Crystal  Space group  System  Theory  Result  measured
ferroelectric LN  R3c  lead at the lithium position, 1 in every 8 substituted  PBE  a 5.335 Å; c lattice constant 13.95 Å; average bond length at the dopant site (6 nearest neighbors) 2.522 Å; ΔV_atom/V_atom 5.421 %  -
Ge2N2O  Cmc21  (010) surface, 5.8 Å film  MACE-MPA-0 (machine-learned potential)  γ_surf 1.41 J/m2  -
PtNi3  C2/m  -  EAM (force field)  cell volume per atom 11.5 Å³/atom  -
monoclinic Hf2S8SnTi  Cm  free-standing 2D crystal, 2 ML  PBE+D3(BJ)  calculated lowest direct bandgap 0.787 eV  -
orthorhombic germanium monosulfide  Pnma  free-standing 2D crystal, 1 layer thick  LDA  IP 5.25 eV  GeS (orthorhombic layered, Pnma): ionisation energy = 5.74 eV (XPS)
rutile (titania)  -  neutral hydrogen at an interstitial site, 24-atom supercell, O-rich conditions  LDA  E_form -0.03 eV  -
hexagonal N2TaZr  P-6m2  (11-20) surface, t_film = 4.6 Å  PBE  electron work function 3.78 eV  -
hexagonal AgCo  P-6m2  (11-20) surface, t_film = 8.0 Å  EAM (force field)  γ_surf 1.25 J/m2  -